Within DFT (PBEsol), ZrNb7 [P2/m] (-1.5% biaxial strain in the (100) plane) is found to have a lattice constant a of 2.956 Å, a lattice constant b of 9.099 Å, a lattice constant c of 5.370 Å, a density of 8.655 g/cm³, a mean distance to the nearest neighbour of 2.765 Å and a shortest distance from Nb to its first shell of neighbours of 2.735 Å.

Within DFT (PBE), SnSiGe2 [R3m] is found to have a lattice constant a of 4.172 Å, a lattice constant c of 20.53 Å, a density of 4.701 g/cm³, a mean distance to the nearest neighbour of 2.489 Å, a shortest distance from Si to its first shell of neighbours of 2.414 Å and a longest distance from Si to its first shell of neighbours of 2.518 Å.

A two-dimensional crystal of TiSeTe was studied in DFT (PBEsol), where its lattice constant a equals 3.564 Å, its mean distance to the nearest neighbour equals 2.596 Å and its height between the outermost atoms equals 3.292 Å.

Within PBE+D3(BJ), LiPO2H2 [C2/m] is found to have a lattice constant a of 9.440 Å, a lattice constant b of 5.250 Å, a lattice constant c of 6.189 Å, a density of 1.659 g/cm³, a mean distance to the nearest neighbour of 1.536 Å and a β of the conventional cell of 110.1 °. Experiment gives LiPO2H2 (C2/m) a = 9.356, b = 5.311, c = 6.543 Å (293 K, on the paper's own axes).